HfGe [Fm-3m] | DFT-r2SCAN | V/N: 19.8 Å³ per atom
SnPbGe2 [Pmc21] | DFT-HSE06 | V/N: 30.2 Å³ per atom
spinel Mg2GeO4, under 6 GPa | PET-OMat-S (machine-learned potential) | V/N: 10.0 Å³ per atom [measured: Mg2GeO4 (Fd-3m) at ambient pressure: volume = 10.01 Å³/atom (diffraction)]
TiPd5 [Cmmm] | mBEEF | V/N: 14.7 Å³ per atom
Pd2AuIn3 [P-3m1] | DFT-r2SCAN | V/N: 18.3 Å³ per atom
Cd4SeTe3 [Pm], -0.5% isotropic strain within the (001) plane | DFT-HSE06 | V/N: 33.5 Å³ per atom
V3Zn6Al2Ga [C2/m], at 8 GPa | DFT (LDA) | V/N: 12.5 Å³ per atom
FePtNi2 [F222] | DFT-PBEsol | V/N: 11.9 Å³ per atom
Ca3SnTe4 [Pm-3m] | DFT-r2SCAN | V/N: 32.8 Å³ per atom
ZrZnGa2 [P4/mmm] | DFT-PBEsol | V/N: 16.2 Å³ per atom
TiMoSi4 [F222] | rev-vdW-DF2 | V/N: 13.9 Å³ per atom
YAgHfS4 [Imma] | DFT-PBEsol | V/N: 22.5 Å³ per atom
AuAg3 [I4/mmm] | BEEF-vdW | V/N: 18.6 Å³ per atom
BaSrCu3O5 [Amm2], -2% biaxial strain in the (001) plane | MACE-MPA-0 (machine-learned potential) | V/N: 14.2 Å³ per atom
Ti2IrN [R-3m] | DFT-PBEsol | V/N: 12.1 Å³ per atom
BiSbSe3 [P2_1/m] | DFT-PBEsol | V/N: 29.3 Å³ per atom